Simulation summary

Compound & Space group & Case & measured & Theory & Remark & IP [eV] \\
\hline
MgWO3 & P-1 & (111) surface & - & r2SCAN meta-GGA & - & 2.19 \\
PbCdI3(0001) surface & P-3m1 & - & - & r²SCAN+rVV10 & - & 5.86 \\
magnesium selenite(001) surface & Pnma & - & - & r2SCAN meta-GGA & - & 6.68 \\
CsIn3Br4(121) surface & Pmmn & - & - & r²SCAN+rVV10 & - & 4.74 \\
Ba3MgS3Cl2(100) surface & Pnma & - & - & r²SCAN+rVV10 & - & 5.57 \\
PtSiS(100) surface & P2_13 & - & - & r2SCAN meta-GGA & - & 5.65 \\
tantalum oxide dichloride(100) surface & C2/m & - & - & r²SCAN+rVV10 & - & 5.97 \\
Rb2RaO2(0001) surface & P-3m1 & - & - & r²SCAN+rVV10 & - & 1.65 \\
sodium azide(11-1) surface & C2/m & - & - & r²SCAN+rVV10 & - & 5.50 \\
CsPaO3(100) surface & Pm-3m & - & - & r²SCAN+rVV10 & - & 4.26 \\
Cd2SbCl7(0001) surface & R-3m & - & - & r²SCAN+rVV10 & - & 8.09 \\
BaTaAsO5(001) surface & Pnma & - & - & r2SCAN meta-GGA & - & 5.92 \\
lithium metaborate(110) surface & I-42d & - & - & r²SCAN+rVV10 & - & 6.80 \\
Cs2PdPt2S4(001) surface & Fmmm & - & - & r²SCAN+rVV10 & - & 3.28 \\
aluminum tantalate(100) surface & I4_1md & - & - & r2SCAN meta-GGA & - & 7.99 \\
Li2WN2(0001) surface & P6_3/mmc & - & - & r2SCAN meta-GGA & - & 2.63 \\
BaNd2CuO5 & P4/mbm & (101) surface & - & r2SCAN meta-GGA & 4f levels left out & 3.56 \\
Li2CdCl4 & Pbam & (010) surface & - & r²SCAN+rVV10 & - & 8.49 \\
KInCl2(010) surface & Cmcm & - & - & r²SCAN+rVV10 & - & 5.10 \\
Ba3PN(10-2) surface & P2_1/c & - & - & r²SCAN+rVV10 & - & 2.78 \\
wurtzite ZnO & P63mc & (10-10) surface & ionisation energy = 7.82 eV ((10-10) face) & r²SCAN+rVV10 & - & 5.90 \\
Li2BaO2(410) surface & Pnma & - & - & r2SCAN meta-GGA & - & 3.50 \\